Computed values

hexagonal ZrIrSn [P-62c]; PET-OMat (a learned potential that was trained on PBE), at its own relaxed structure and not DFT's; atomic volume: 19.5 Å^3/atom; vs observed: ZrIrSn (P-62m): volume 18.88 Å³/atom (diffraction)
A15 Nb3Ir; HSEsol; enthalpy of formation: -0.55 eV per atom
cubic ZrO2 [Fm-3m]; r2SCAN0; enthalpy of formation: -3.78 eV per atom; vs observed: ZrO2 (monoclinic, P21/c): formation enthalpy -261.5 kcal/mol (298 K)
Nb2SnC MAX phase; optB86b-vdW; enthalpy of formation: -0.50 eV per atom
monoclinic KClO3 [P2_1/m]; HSEsol; enthalpy of formation: -0.78 eV per atom; vs observed: formation enthalpy -93.5 kcal/mol (monoclinic, 298 K)
MgS [F-43m]; HSE06; theoretical bandgap: 4.53 eV
cubic Fe2MnSi [Fm-3m]; PBE+D3; enthalpy of formation: -0.42 eV per atom
monoclinic Rb3Ta2AsS11 [Cc]; BLYP (remark: it relaxed far from the starting structure); cell length a: 15.259 angstrom; unit-cell edge length b: 13.917 angstrom; c-axis lattice parameter: 10.211 angstrom; beta: 97.48 deg
Sr2PbO4-type Cd2SnO4; r2SCAN+rVV10; crystal cohesive energy: 4.12 eV per atom
trigonal RbAg2SbS4 [P3_221], structure relaxed with r2SCAN+rVV10; DD-r2SCANH with spin-orbit coupling; theoretical bandgap: 2.11 eV
Pb3Bi2S6 [Cmcm]; revTPSS; cell length a: 4.097 angstrom; unit-cell edge length b: 13.400 angstrom; c-axis lattice parameter: 20.788 angstrom; vs observed: a = 4.09, b = 13.58, c = 20.51 Å (diffraction, on the paper's own axes)
orthorhombic Cs2CdGe3S8 [P2_12_12_1]; PBE; enthalpy of formation: -0.71 eV per atom
orthorhombic LuCoC2 [Amm2]; OFR2; longitudinal acoustic velocity (vL): 5.88 km s⁻¹; transverse sound speed cT: 3.32 km s⁻¹; Debye temperature (ΘD): 486 K; vs observed: Debye temperature 444 K (orthorhombic CeNiC2-type, calorimetric, low temperature specific heat)
monoclinic TlCr5Se8 [C2/m]; rev-vdW-DF2; atomic volume: 20.4 Å^3/atom; vs observed: volume 20.76 Å³/atom (diffraction)
BaTi5O11 [P21/c]; r2SCAN+rVV10; atomic volume: 11.7 Å^3/atom; vs observed: volume 11.77 Å³/atom (diffraction)
fcc Ca; PBE+D3; elastic modulus C33: 22.9 GPa; elastic modulus C44: 12.6 GPa; elastic modulus C66: 12.6 GPa; vs observed: C44 16 GPa